Computed values

* In5Ga3Se7S in P3m1, no. 156, pressure: 2 GPa: r2SCAN+D3(BJ) computed smallest direct gap 0.918 eV
* BaAl2In2O7 in P63/m, at 4.5 GPa: r2SCAN+rVV10 computed smallest direct gap 3.884 eV
* N in P6_3/mmc, no. 194, +2% (0001) biaxial strain: DFT-LDA computed smallest direct gap 6.378 eV; vs observed: N2 (Pa-3): optical gap = 8.5 eV (film, 6 K, VUV absorption)
* alpha-cristobalite GeO2 in P41212, +1.2% shear strain between [100] and [001]: DFT (PBEsol) computed smallest direct gap 3.376 eV; vs observed: unstrained GeO2 (rutile, P42/mnm): band gap = 4.68 eV
* CsPbBr3 in Cmcm, no. 63, -2% axial strain in the [100] direction: HSE06 hybrid DFT computed smallest direct gap 3.779 eV, energy relative to the unstrained cell 0.933 meV/atom, uniaxial stress, positive in tension -0.436 GPa
* CsCdCl2Br in P4/mmm, no. 123: DFT-LDA computed smallest direct gap 1.810 eV
* C12H12Cl4N2Ni in P-1, on the lattice of C12H12Cl4N2Pd: HSE06+D3(BJ) computed smallest direct gap 2.304 eV
* Mg3Zn3S5Se in P1, no. 1, +1.2% axial strain in the [100] direction: HSE06 hybrid DFT computed smallest direct gap 3.668 eV, energy relative to the unstrained cell 0.632 meV/atom, uniaxial stress, positive in tension 0.838 GPa
* SnSi3O8 in C2, no. 5: PBE0 computed smallest direct gap 6.479 eV
* PbS3 in P2_1/m, no. 11, pressure: 1.5 GPa: HSE06 hybrid DFT computed smallest direct gap 0.503 eV, median energy of the optical transitions 2.380 eV
* HfZrGe2O8 in P-42m, no. 111: HSE06 hybrid DFT computed smallest direct gap 2.755 eV
* C7H6P2 in P2_1, no. 4: HSE06+D3 computed smallest direct gap 3.257 eV
* SnSi5N8 in Pm, no. 6, sheared by +6.75% between the [010] and [001] axes: evGW@r2SCAN computed smallest direct gap 5.612 eV, median energy of the optical transitions 11.96 eV
* Bi4S3Te3 in Cm, no. 8, +3% (0001) biaxial strain: HSE03 computed smallest direct gap 0.468 eV; vs observed: unstrained Bi2Te1.5S1.5 (alloy, R-3m): band gap = 0.2 eV (ARPES at 10-80 K)
* ZrRu2Sn in Fm-3m, no. 225: HSE06 hybrid DFT (remark: doubtful) computed smallest direct gap 0.556 eV
* N2O in Pnma, no. 62: HSE06+D3 computed smallest direct gap 7.727 eV, hole mass (harmonic mean over directions) 3.720 m_e
* Sn2H2Cl4 in P2_1/c, no. 14: GLLB-SC computed smallest direct gap 5.145 eV
* C7H8N4S in P2_1, no. 4, -3% equibiaxial strain in (001), other strain components zero: HSE06+D3 computed smallest direct gap 3.830 eV
* Ba2Ca2SbBiSe in I4mm, no. 107: HSE06 hybrid DFT computed smallest direct gap 1.070 eV
* Ca4SbBr5 in C2/m, +3% uniaxial strain along [010], other dimensions held: DFT (PBEsol) computed smallest direct gap 1.497 eV
* C3H12AlN in R3m, no. 160: HSE06 hybrid DFT computed smallest direct gap 6.815 eV
* PbSnZnSe3 in P3m1, no. 156: B3LYP computed smallest direct gap 2.171 eV
* Pb2AlTaO6 in P4/mmm, no. 123, with the lattice vectors of Pb2FeTaO6: HSE06 hybrid DFT computed smallest direct gap 2.845 eV, median energy of the optical transitions 7.184 eV
* Y2Si2O7 in P21/m, +2% biaxial strain in the (001) plane: DFT-LDA computed smallest direct gap 5.141 eV